| Formula | Symmetry | System | lab value | Functional | Result |
|---|---|---|---|---|---|
| La7Rh5 | C2/m | - | - | linear response in PBEsol | electron-phonon coupling λ 0.50 |
| C14 Laves phase KAu2 | P63/mmc | - | volume = 22.34 Å³/atom (diffraction) | r2SCAN | volume 22.8 Å³/atom |
| PrScO3 | Pnma | - | volume = 13.01 Å³/atom (298 K, diffraction) | r2SCAN+rVV10 | volume 13.0 Å³/atom |
| Cd3BeO4 | #31 | - | - | r2SCAN | formation energy -1.58 eV/atom |
| V12CrSi3 | #47 | (101) facet | - | r2SCAN | work function 4.22 eV |
| CdHfN2 | #156 | - | - | r2SCAN | density 9.71 g/cm³; energy above competing phases 129 meV/atom; cohesive energy 5.22 eV/atom |
| CaMgBi | #129 | - | - | r2SCAN+rVV10 | redness a* less yellowness b* 12.7 |
| Y3Cu2Al7 | #166 | - | - | r2SCAN | density 4.41 g/cm³; energy above competing phases -8 meV/atom; cohesive energy 4.31 eV/atom; states at Fermi level 0.40 per eV per atom |
| GeTe2 | #122 | - | - | r2SCAN+rVV10 | volume 34.0 Å³/atom |
| CuAl2Se4 | I-4 | spin-orbit: if heavy | - | r2SCAN with the coupling to phonons | Sommerfeld coefficient γ in r2SCAN, with any correction for spin-orbit coupling 29.09 mJ/(mol K²) |
| Fe3NiP2 | P-62m | - | - | r2SCAN | magnetic moment 0.00 μB/atom |
| Ag4(SO4)Te | #198 | - | - | an optimally tuned hybrid (PBE-based, with a spin-orbit correction) | calculated excess of the least direct gap over the band gap, by the optimally tuned hybrid 0.07 eV |